* BaFe2ZrO6 (P4/mmm): HSEsol highest spin magnetic moment among all atomic sites 4.234 μB
* RuCo2NiSi8 (P4/mmm): MACE-MPA-0 (machine-learned potential) bulk modulus B_0 177 GPa
* AuTe2I (Pmma), -3% biaxial strain in the (010) plane: MACE-MPA-0 (machine-learned potential) average volume per atom 32.7 Å^3/atom [experiment: unstrained AuTe2I (Pmma): volume = 30.24 Å³/atom (diffraction)]
* B11 TiCu, at a pressure of 20 GPa: PBEsol density of electronic states g(E) within roughly 0.2 eV on either side of the Fermi level 0.537 states/eV per atom, average Fermi velocity 4.251 10⁵ m/s
* Ga2B3N4As (Imm2): LDA formation energy from the elements -0.69 eV/atom
* Ag3In4 (I4/mmm): PBEsol formation energy from the elements 0.00 eV/atom
* rock-salt TiN (Fm-3m), at a pressure of 10 GPa: PBE density of electronic states g(E) within roughly 0.2 eV on either side of the Fermi level 0.408 states/eV per atom, average Fermi velocity 7.218 10⁵ m/s, Voigt–Reuss–Hill shear modulus 206.7 GPa, isotropic Young's modulus in the Voigt–Reuss–Hill (VRH) scheme 510.1 GPa, elastic constant C11 681.7 GPa, elastic constant C12 138.7 GPa [experiment: TiN (Fm-3m) at ambient pressure: shear modulus = 173 GPa (Brillouin scattering), Young's modulus = 345 GPa; TiN (cubic, Fm-3m) at ambient pressure: C11 = 625 GPa, C12 = 165 GPa]
* SnSi4C (P3m1), +1.6% biaxial strain parallel to (0001): MACE-MPA-0 (machine-learned potential) (remark: doubtful: it relaxed to a cell whose proportions differ from the given one's by over 8%) energy difference ΔE with respect to the unstrained lattice 1.367 meV per atom, direction-averaged in-plane stress σ_ip (positive for tension) 0.804 GPa
* MgLu2O4 (I4/mmm), at 3 GPa: PBE average volume per atom 11.7 Å^3/atom
* Ge2SiN4 (Pm), +1.2% shear deformation between [001] and [010]: PBE (remark: doubtful) hole effective mass (harmonic mean over directions) 1.540 m_e
* MnPtSb (P-43m): PBEsol spin polarization P close to the Fermi level 3.51 %, highest spin magnetic moment among all atomic sites 3.780 μB, total energy with respect to the F-43m-ordered phase 225.4 meV per atom [experiment: MnPtSb (half-Heusler, F-43m): ordered moment = 4.02 μB (for Mn, spin moment only, XMCD sum rules)]
* TiC (Immm), keeping the TiB lattice: WC+SOC computed band-gap energy 0.00 eV
* alpha-MoB2 (P6/mmm), -1% biaxial strain parallel to (0001): r²SCAN density of electronic states g(E) within roughly 0.2 eV on either side of the Fermi level 0.475 states/eV per atom, average Fermi velocity 6.724 10⁵ m/s, energy difference ΔE with respect to the unstrained lattice 2.883 meV per atom, direction-averaged in-plane stress σ_ip (positive for tension) -5.306 GPa
* ordered W0.5Mo0.5S2 (P-6m2): optB88-vdW average volume per atom 18.3 Å^3/atom
* hcp K (P63/mmc): AM05 density of electronic states g(E) within roughly 0.2 eV on either side of the Fermi level 0.645 states/eV per atom, average Fermi velocity 8.508 10⁵ m/s, ħω_p (directional average) 4.716 eV, in-plane Drude plasma frequency 4.702 eV, c-axis Drude plasma frequency 4.742 eV, direction-averaged ρλ 19.97 10⁻¹⁶ Ω m² [experiment: K (Im-3m): plasma energy = 3.94 eV (from optical plasma edge, core polarisation neglected), plasma energy = 3.9 eV; K (bcc, Im-3m): plasma energy = 3.72 eV (optical)]
* MgRhAs2 (R3m): LDA density of electronic states g(E) within roughly 0.2 eV on either side of the Fermi level 0.542 states/eV per atom, average Fermi velocity 5.156 10⁵ m/s